DFT results

1. ordered AlP0.5As0.5 [P3m1], (0001) plane strained biaxially by +2.4%: r²SCAN energy relative to the unstrained cell 14.25 meV/atom, mean in-plane stress, positive in tension 4.245 GPa
2. CGe2Pb3Si2 [Cm]: HSE energy of formation 0.6 eV/atom
3. LiHg2TlSe4 [I-42m]: GGA-PBEsol elastic constant C44 18.14 GPa, highest zone-centre vibration of the computed cell 341.1 cm⁻¹, Poisson's ratio (Hill average) 0.357, longitudinal speed of sound in a polycrystal 2.800 km/s, transverse speed of sound in a polycrystal 1.319 km/s, elastic Debye temperature 145.9 K
4. Y4Ir2AgAuC2 [I4/mmm]: r²SCAN lattice constant a 7.091 Å, lattice constant c 7.679 Å, density 9.193 g/cm³, mean distance to the nearest neighbour 2.402 Å
5. Pt4AlGe3 [Pm]: HSE (remark: doubtful: the cell and its end members may not have kept one structure) energy of mixing from PtGe and PtAl in the Pnma structure -29.72 meV/atom
6. ordered Sr0.75Ca0.25RhSn [I4mm]: r²SCAN energy of formation -0.7 eV/atom
7. Ag2Ni3As [R-3m]: GGA-PBEsol bulk modulus 165 GPa
8. Mg3ZnSi2 [Pn-3m]: PET-OMat-S (machine-learned potential) bulk modulus 58 GPa
9. Mg4CuTl [I422]: PET-OMat-S (machine-learned potential) energy of formation 0.0 eV/atom
10. B2PSb [R3m]: GGA-PBEsol (remark: without LO-TO splitting) top optical phonon 764 cm-1
11. PdCaF6 [R-3]: DD-RSH-CAM theoretical band gap 8.5 eV
12. ScMn2Si2 [I4/mmm], on the lattice of DyMn2Si2: r²SCAN (remark: doubtful; without LO-TO splitting) top optical phonon 377 cm-1
13. Li2TlGaTe4 [I-4], [001] axis strained by +2%, remaining dimensions unchanged: r²SCAN theoretical band gap 1.3 eV
14. Ta3WCo2 [Fmm2], (001) plane strained biaxially by +1.5%: r2SCAN+rVV10 density of states within about 0.2 eV of the Fermi level 0.778 states/eV per atom, energy relative to the unstrained cell 6.866 meV/atom, mean in-plane stress, positive in tension 5.102 GPa
15. In2AsN [P4/mmm], under an applied pressure of 6 GPa: HSE density of states within about 0.2 eV of the Fermi level 0.268 states/eV per atom, mean Fermi velocity 6.062 10⁵ m/s
16. 2H-SnS2 [P-3m1]: PET-OMAD-S+D3(BJ) (machine-learned potential) (remark: without LO-TO splitting) top optical phonon 335 cm-1; vs expt.: highest zone-centre phonon = 339 cm⁻¹ (single crystal, room-temperature far-infrared reflectivity)
17. Cd5HgSTe5 [P3m1]: GGA-PBEsol shear modulus (Hill average) 13.41 GPa, Young's modulus (Hill average) 36.44 GPa, elastic constant C11 61.29 GPa, elastic constant C12 35.99 GPa, elastic constant C13 30.00 GPa, elastic constant C33 71.72 GPa
18. La2InSn3Al4 [Amm2]: GGA-PBEsol energy of formation -0.3 eV/atom
19. HfHgS2 [R-3m]: PET-OMAD-S (machine-learned potential) volume 25 Å³/atom
20. A15 Mo3Al [Pm-3n]: r²SCAN electron-phonon coupling constant λ 0.331, electrons' mean free path at 300 K 7.103 nm
21. YRuIn5 [P4/mmm]: HSE (remark: without LO-TO splitting) top optical phonon 206 cm-1
22. AuSnSb [F-43m]: HISS+SOC (remark: without LO-TO splitting) top optical phonon 93 cm-1
23. Y3Rh2Ag [P4/mmm], (001) plane strained biaxially by -0.75%: r²SCAN (remark: without LO-TO splitting) top optical phonon 187 cm-1
24. VGeSb [I4mm]: HSE density of states within about 0.2 eV of the Fermi level 0.181 states/eV per atom, mean Fermi velocity 3.286 10⁵ m/s, shear modulus (Hill average) 103.4 GPa, Young's modulus (Hill average) 244.0 GPa, elastic constant C11 260.6 GPa, elastic constant C12 64.34 GPa